DFT results

ZnGa2Po4 (Ama2); PBEsol; mass density 7.632 g/cm^3; ⟨dNN⟩ 2.720 Å; cell parameter a 8.655 Å; unit cell dimension b 8.611 Å; cell length c 12.15 Å
Y5NiS4 (I4/m); MACE-MPA-0 (machine-learned potential); B0 78 GPa
LiBGeO4 (I-4), -0.5% equibiaxial strain in (110); PBEsol; volume per atom 10 Å³/atom [experiment: unstrained LiBGeO4 (I-4): volume = 9.99 Å³/atom (diffraction)]
Ta2MnS2Se4 (P3m1), spins ferromagnetic; MS-B86bl; net spin moment 0.4 μB per atom
Bi2WO6 (Aea2), -4.5% biaxial strain in the (001) plane, other dimensions held; r2SCANh; calculated lowest direct band-gap energy E_dir 2.981 eV
SrLaAgSe3 (C2/m), -0.75% biaxial strain in the (010) plane; HSE06; volume per atom 28 Å³/atom
Bi2OS2 (P4/nmm); r2SCAN+D3(BJ); average electron effective mass 0.21 m_e
Pt2Cu2Zn (R-3m); r2SCAN+rVV10; average DOS within approximately ±0.2 eV of the Fermi level 0.407 states/eV per atom
SrRu2O6 (P-31m); MACE-MPA-0 (machine-learned potential); volume per atom 15 Å³/atom
Rh3MnAs4 (Pm); PBEsol (remark: without LO-TO splitting); highest optical phonon frequency at Γ 304 cm^-1
SrMgZnF6 (P312), -0.5% biaxial strain in the (0001) plane; PET-MAD-S 1.6+D3(BJ) (machine-learned potential); strain energy per atom 0.247 meV/atom; mean biaxial stress (tension positive) -0.572 GPa
Sc3In3TiSe8 (R-3m); MACE-MPA-0 (machine-learned potential); elastic stiffness coefficient c44 17.85 GPa; polycrystalline Poisson's ratio ν (Hill average) 0.212; vL (polycrystal) 3.522 km s⁻¹; transverse wave speed cT in a polycrystalline solid 2.130 km s⁻¹; ΘD (elastic) 234.9 K